DFT results

CoNiTe2 (P-3m1), -1% uniaxial strain along [0001] by GGA-PBEsol => lowest zone-center optical phonon frequency (negative if imaginary) 85.61 cm^-1
TaNbRu2 (P4/mmm) by MACE-MPA-0 (machine-learned potential) => lowest zone-center optical phonon frequency (negative if imaginary) 74.58 cm^-1
PbSO3 (P21/m) by GGA-PBEsol => lowest zone-center optical phonon frequency (negative if imaginary) 52.11 cm^-1, ε∞ (isotropic average) 4.565, n∞ (orientational average) 2.137; vs lab value: refractive index 2.052 (at 589 nm, immersion liquids)
BaSrTi2O6 (P4mm), ε_[100] = +1.2%, uniaxial by GGA-PBE => lowest zone-center optical phonon frequency (negative if imaginary) -173.0 cm^-1
Hf2ZrNbN4 (P-6m2) by PET-MAD-S 1.6 (machine-learned potential) => lowest zone-center optical phonon frequency (negative if imaginary) 91.40 cm^-1
Ca2NiMoO6 (Fm-3m) by PET-OMat-S (machine-learned potential) => lowest zone-center optical phonon frequency (negative if imaginary) -211.5 cm^-1
PtS2 (P-3m1), -1% (0001) biaxial strain by PET-MAD-S 1.6+D3(BJ) (machine-learned potential) (remark: doubtful: it relaxed to a cell whose proportions differ from the given one's by over 8%) => lowest zone-center optical phonon frequency (negative if imaginary) 305.2 cm^-1
LaLuAl2O6 (R32) by SevenNet-l3i5 (machine-learned potential) => lowest zone-center optical phonon frequency (negative if imaginary) -121.6 cm^-1
InGaAsSb (R3m) by GGA-PBE => lowest zone-center optical phonon frequency (negative if imaginary) 42.46 cm^-1
In5AsSb4 (R3m) by PET-OMAD-S (machine-learned potential) => lowest zone-center optical phonon frequency (negative if imaginary) 25.30 cm^-1
MgTiO3 (P4mm) by rev-vdW-DF2 => lowest zone-center optical phonon frequency (negative if imaginary) 84.38 cm^-1
SnSi3 (R3m) by GGA-PBE => lowest zone-center optical phonon frequency (negative if imaginary) 80.95 cm^-1
HfSnO4 (Cmmm), (001)-plane biaxial strain: +2.4%, cell clamped out of plane by CHGNet 0.3.0+D3(BJ) (machine-learned potential) => lowest zone-center optical phonon frequency (negative if imaginary) 98.93 cm^-1
Sc4AlN5 (I4/mmm) by SevenNet-l3i5+D3(BJ) (machine-learned potential) => lowest zone-center optical phonon frequency (negative if imaginary) -141.5 cm^-1
TiSnSi2O8 (P3) by SevenNet-0 (machine-learned potential) => lowest zone-center optical phonon frequency (negative if imaginary) -31.33 cm^-1
ZrC (P6_3/mmc), at 10 GPa by r²SCAN => lowest zone-center optical phonon frequency (negative if imaginary) 222.5 cm^-1
CdZnTe2 (P3m1) by PET-OMat-S (machine-learned potential) => lowest zone-center optical phonon frequency (negative if imaginary) 33.58 cm^-1
Li2TaNbS6 (R3) by GGA-PBE => lowest zone-center optical phonon frequency (negative if imaginary) 63.77 cm^-1
YNiBi (F-43m), on the lattice of YPtBi by GGA-PBEsol => lowest zone-center optical phonon frequency (negative if imaginary) 113.7 cm^-1
LaF3 (P-3m1), at 12 GPa by PET-OMat-S+D3(BJ) (machine-learned potential) => lowest zone-center optical phonon frequency (negative if imaginary) 53.35 cm^-1
CsRbBr2 (P-3m1) by GGA-PBEsol => lowest zone-center optical phonon frequency (negative if imaginary) 45.93 cm^-1, ε∞ (isotropic average) 2.638
InGaN2 (P3m1), at 6 GPa by PET-OMAD-S (machine-learned potential) => lowest zone-center optical phonon frequency (negative if imaginary) 94.43 cm^-1
Ba2ZrTiO6 (P4mm), initialized in the P4mm phase by GGA-PBEsol => lowest zone-center optical phonon frequency (negative if imaginary) 90.02 cm^-1, ε∞ (isotropic average) 5.364, n∞ (orientational average) 2.316, birefringence Δn (ne − no) -0.089
ZrSnS4, sheet, uniaxial ΔL/L0 = +1.5% along the in-plane direction orthogonal to a shortest lattice vector by PET-MAD-S 1.6+D3(BJ) (machine-learned potential) => lowest zone-center optical phonon frequency (negative if imaginary) 55.48 cm^-1